Computed values

Compound; Space group; Case; Method; Remark; Result; lab value
LiTiPdAl; F-43m, cubic; -; PET-MAD-S 1.6+D3(BJ) (machine-learned potential); -; lowest zone-centre optic mode frequency (negative when imaginary) 208.0 cm^-1; -
PbGeO4; Pnc2, orthorhombic; -; DFT (PBEsol); -; bulk modulus B_0 148 GPa; -
HfNb; Fd-3m; -; PET-OMat-S (machine-learned potential); -; formation enthalpy 0.12 eV per atom; -
Hf2ZrSeTe5; P3m1, trigonal; pressurized to 8 GPa; rVV10; -; density of electronic states g(E) within roughly 0.2 eV on either side of the Fermi level 0.315 states/eV per atom; -
CrAl3; I4/mmm; -; DFT (PBEsol); -; total magnetic moment per atom 0.00 Bohr magnetons per atom; -
YCuW2O8; P-1, triclinic; -; DFT (PBEsol); -; V/N 12.8 Å^3/atom; YCuW2O8 (P1): volume = 12.59 Å³/atom (diffraction)
In2LuAlSe5S; P1; -; DFT (PBEsol); -; bulk modulus B_0 70 GPa; -
ordered BeTe0.75Se0.25; Amm2, orthorhombic; -; r²SCAN+D3(BJ)-ATM; -; "lowest zone-centre optic mode frequency (negative when imaginary) 24.21 cm^-1; average high-frequency dielectric constant 6.328; directionally averaged long-wavelength refractive index 2.515"; -
Ga2AlBP4; Amm2, orthorhombic; -; MS1; -; calculated electronic band gap 1.43 eV; -
ordered In0.5Ga0.5Se0.5Te0.5; P1, triclinic; -; rVV10; -; V/N 29.9 Å^3/atom; -
Na2ThBr6; P-31m, trigonal; -; BEEF-vdW; doubtful; directionally averaged hole effective mass (harmonic mean) 2.599 m0; -
Sr2AgIn3; Cm, monoclinic; -; MACE-MPA-0 (machine-learned potential); -; formation enthalpy -0.44 eV per atom; -
BaMg; Pm-3m, cubic; -; PET-OMAD-S (machine-learned potential); -; "longitudinal wave speed c_L in a polycrystal 2.942 km s⁻¹; transverse sound velocity v_t of the polycrystalline aggregate 1.701 km s⁻¹; θ_D from elastic constants 165.5 K"; -
Ag2GaBS4; I-4, tetragonal; -; hybrid DFT (HSE06); -; calculated electronic band gap 2.79 eV; -
Ag4Ti2SeSTe4; Cm; -; PET-MAD-S 1.6 (machine-learned potential); -; formation enthalpy -0.50 eV per atom; -
Rb2CaMgF6; Fm-3m; -; HISS; doubtful; directionally averaged hole effective mass (harmonic mean) 3.162 m0; -